{"formula": "Na2LiAlH6", "sg": "No. 148", "xc": "r2SCAN + SOC", "r²SCAN energy gap with spin-orbit interaction [eV]": 3.61}
{"formula": "BaZrGe3O9", "sg": "No. 188", "xc": "r2SCAN + SOC", "r²SCAN energy gap with spin-orbit interaction [eV]": 4.45}
{"formula": "KTlAl2Cl8", "sg": "R-3", "xc": "r2SCAN + SOC", "r²SCAN energy gap with spin-orbit interaction [eV]": 5.21}
{"formula": "LaYS2F2", "sg": "No. 99", "xc": "r2SCAN + SOC", "r²SCAN energy gap with spin-orbit interaction [eV]": 1.73}
{"formula": "KTaCl2F4", "sg": "No. 132", "xc": "r2SCAN + SOC", "r²SCAN energy gap with spin-orbit interaction [eV]": 4.62}
{"formula": "Na2PtO3", "sg": "Fddd", "xc": "r2SCAN + SOC", "r²SCAN energy gap with spin-orbit interaction [eV]": 1.95}
{"formula": "CaWON2", "sg": "P1", "xc": "r2SCAN + SOC", "r²SCAN energy gap with spin-orbit interaction [eV]": 2.73}
{"formula": "C24H26N4O14", "sg": "P-1", "xc": "r2SCAN + SOC", "r²SCAN energy gap with spin-orbit interaction [eV]": 2.80}
{"formula": "Zr2FePtSb2", "sg": "No. 122", "xc": "r2SCAN + SOC", "r²SCAN energy gap with spin-orbit interaction [eV]": 1.18}
{"formula": "RbNaRe2O8", "sg": "No. 12", "xc": "r2SCAN + SOC", "r²SCAN energy gap with spin-orbit interaction [eV]": 4.72}
{"formula": "C14H8Cd3N10S6", "sg": "No. 2", "xc": "r2SCAN + SOC", "r²SCAN energy gap with spin-orbit interaction [eV]": 2.79}
{"formula": "Sr3BiRhO6", "sg": "No. 167", "xc": "r2SCAN + SOC", "r²SCAN energy gap with spin-orbit interaction [eV]": 1.73}
{"formula": "WO3", "sg": "Pbcm", "xc": "r2SCAN + SOC", "r²SCAN energy gap with spin-orbit interaction [eV]": 1.61, "experimental value": "WO3 (phase not stated): band gap = 2.6 eV (direct)"}
{"formula": "CsRb2K3Cl6", "sg": "No. 12", "xc": "r2SCAN + SOC", "r²SCAN energy gap with spin-orbit interaction [eV]": 5.65}
{"formula": "K2La2Ti3O10", "sg": "No. 139", "xc": "r2SCAN + SOC", "r²SCAN energy gap with spin-orbit interaction [eV]": 2.51, "experimental value": "band gap = 3.5 eV"}
{"formula": "C11H19ClN2Pd", "sg": "No. 2", "xc": "r2SCAN + SOC", "r²SCAN energy gap with spin-orbit interaction [eV]": 2.71}
{"formula": "KSc(SeO3)2", "sg": "P63mc", "xc": "r2SCAN + SOC", "r²SCAN energy gap with spin-orbit interaction [eV]": 4.62, "experimental value": "KSc(SeO3)2 (Pnma): optical gap = 5.4 eV (298 K, UV-vis diffuse reflectance)"}
{"formula": "NaBiB2O5", "sg": "No. 5", "xc": "r2SCAN + SOC", "r²SCAN energy gap with spin-orbit interaction [eV]": 4.07}
{"formula": "K2ThI4Br2", "sg": "No. 12", "xc": "r2SCAN + SOC", "r²SCAN energy gap with spin-orbit interaction [eV]": 3.43}
{"formula": "HfGe2F8", "sg": "C2/m", "xc": "r2SCAN + SOC", "r²SCAN energy gap with spin-orbit interaction [eV]": 5.20}
{"formula": "BiV3O9", "sg": "No. 20", "xc": "r2SCAN + SOC", "r²SCAN energy gap with spin-orbit interaction [eV]": 2.74}
{"formula": "NaIn(SeO3)2", "sg": "No. 62", "xc": "r2SCAN + SOC", "r²SCAN energy gap with spin-orbit interaction [eV]": 4.03}
{"formula": "C9H18N2O3S", "sg": "No. 2", "xc": "r2SCAN + SOC", "r²SCAN energy gap with spin-orbit interaction [eV]": 4.61}
{"formula": "Na5SrNbP4", "sg": "No. 9", "xc": "r2SCAN + SOC", "r²SCAN energy gap with spin-orbit interaction [eV]": 1.58}
{"formula": "CsK2TlI4", "sg": "P2/m", "xc": "r2SCAN + SOC", "r²SCAN energy gap with spin-orbit interaction [eV]": 3.43}
{"formula": "Tl5AsS4Cl2", "sg": "No. 38", "xc": "r2SCAN + SOC", "r²SCAN energy gap with spin-orbit interaction [eV]": 1.42}
{"formula": "γ-barium metaphosphate", "xc": "r2SCAN + SOC", "r²SCAN energy gap with spin-orbit interaction [eV]": 6.39}
{"formula": "CuNbO3", "sg": "No. 62", "xc": "r2SCAN + SOC", "r²SCAN energy gap with spin-orbit interaction [eV]": 0.50, "experimental value": "CuNbO3 (monoclinic, C2/m): band gap = 2.0 eV"}
{"formula": "Ba2B4Se13", "sg": "No. 14", "xc": "r2SCAN + SOC", "r²SCAN energy gap with spin-orbit interaction [eV]": 1.62}
{"formula": "CaSb2F12", "sg": "No. 2", "xc": "r2SCAN + SOC", "r²SCAN energy gap with spin-orbit interaction [eV]": 5.98}
{"formula": "Li2TeO4 (lithium tellurate)", "sg": "No. 91", "xc": "r2SCAN + SOC", "r²SCAN energy gap with spin-orbit interaction [eV]": 3.27}
{"formula": "BaTiO3 (barium metatitanate)", "sg": "No. 20", "xc": "r2SCAN + SOC", "r²SCAN energy gap with spin-orbit interaction [eV]": 2.51, "experimental value": "BaTiO3 (perovskite, P4mm): band gap = 3.3 eV (approximate)"}